Computed values

rhombohedral Li2VOsO6 (R3) (on the lattice of Li2NbOsO6) was studied in DFT-PBE, where its density of states within about 0.2 eV of the Fermi level equals 0.545 states/eV per atom.
PdAuSn2 (P-3m1) (+2% uniaxial strain along [0001]) was studied in CHGNet 0.3.0 (machine-learned potential), where its energy relative to the unstrained cell equals 0.851 meV/atom and its uniaxial stress, positive in tension equals 0.543 GPa.
Within DFT (LDA), hexagonal SrNi2Ag3 (P6/mmm) (+1% biaxial strain in the (0001) plane, other dimensions held) (remark: doubtful) is found to have a density of states within about 0.2 eV of the Fermi level of 0.574 states/eV per atom.
cubic HfWSi (F-43m) was studied in DFT-PBE, where its density of states within about 0.2 eV of the Fermi level equals 0.984 states/eV per atom and its mean Fermi velocity equals 2.033 10⁵ m/s.
rhombohedral Hf2Ta3C5 (R-3m) was studied in SevenNet-l3i5 (machine-learned potential), where its volume equals 11.7 Å³/atom.
tetragonal SrPd2As2 (I4/mmm) (at 4 GPa) was studied in DFT (LDA), where its change in volume equals -3.588 %.
In experiments on AlN (wurtzite, P63mc) at ambient pressure, the band gap is 6.2 eV (300 K, direct). Within GW (G0W0 from PBE), aluminum nitride (at 2.5 GPa) is found to have a theoretical band gap of 5.89 eV.
Within DFT-r2SCAN, Mg3Ag4In (R-3m) is found to have a density of states within about 0.2 eV of the Fermi level of 0.240 states/eV per atom.
A two-dimensional (2D) nanosheet of TiSnS4 (+3% biaxial strain in its plane) was studied in MACE-MPA-0 (machine-learned potential), where its energy relative to the unstrained cell equals 16.13 meV/atom and its mean in-plane stress, positive in tension equals 2.158 N/m.
Within mBJ, tetragonal PbTi2SnO6 (P4/mmm) (remark: doubtful) is found to have an electron effective mass of 0.87 m_e.
beta-cesium lead iodide was studied in B3LYP, where its theoretical smallest direct gap equals 2.458 eV.
Experiment gives unstrained AgCl (Fm-3m) a highest zone-centre phonon of 119 cm⁻¹ (25 K, far-infrared reflection). chlorargyrite (silver chloride) (on the lattice of AgBr) was studied in PBE+D4 (remark: without LO-TO splitting), where its highest zone-center phonon equals 55 cm-1.
In experiments on CsBr (Pm-3m), the highest zone-centre phonon is 76.39 cm⁻¹ (measured phonon dispersion). Within DFT-PBEsol, rock-salt CsBr (Fm-3m) (remark: without LO-TO splitting) is found to have a highest zone-center phonon of 72 cm-1.
Within DFT (LDA), a two-dimensional (2D) nanosheet of platinum disulfide is found to have a mean in-plane Young's modulus of the sheet of 82.90 N/m.
hexagonal Pt3Pd3GeSi2 (P-62m) (+3.6% biaxial strain in the (0001) plane, other dimensions held) was studied in DFT-PBE, where its theoretical band gap equals 0.00 eV.
Within MACE-MPA-0 (machine-learned potential), orthorhombic CoAg3 (Pmmm) is found to have a lowest optical phonon at the zone centre (negative if imaginary) of 73.82 cm⁻¹.
A two-dimensional (2D) nanosheet of In6WSSe4 was studied in PBE+D3(BJ) (remark: doubtful: a label or description may not fit the structure that was computed), where its formation energy equals -0.04 eV/atom.
Within r2SCAN+rVV10, LaPt2Si (R-3m) (+2% uniaxial strain along [11-20]) is found to have a density of states within about 0.2 eV of the Fermi level of 0.409 states/eV per atom and a mean Fermi velocity of 6.742 10⁵ m/s.
Within DFT-PBE, InGaSc2N4 (P-42m) is found to have a shear modulus (Hill average) of 49.37 GPa, a Young's modulus (Hill average) of 132.4 GPa, an elastic constant C11 of 177.0 GPa, an elastic constant C12 of 125.8 GPa and an elastic constant C13 of 116.0 GPa.
tetragonal LiMn2Ge3 (I4_1/amd) was studied in DFT-PBE, where its volume equals 14.1 Å³/atom.
AgNO2 (Imm2) (+2.4% uniaxial strain along [100]) was studied in rev-vdW-DF2, where its electron effective mass equals 1.67 m_e.
Within optB88-vdW, monoclinic GaAl5Sb6 (Cm) is found to have an electron effective mass of 0.10 m_e.
Within PET-OMAD-S (machine-learned potential), InBPAs (P3m1) is found to have a formation energy of 0.13 eV/atom.
Within DFT-PBEsol, orthorhombic Al4P2AsSb (Pmm2) (-1% uniaxial strain along [010]) (remark: without LO-TO splitting) is found to have a highest zone-center phonon of 404 cm-1.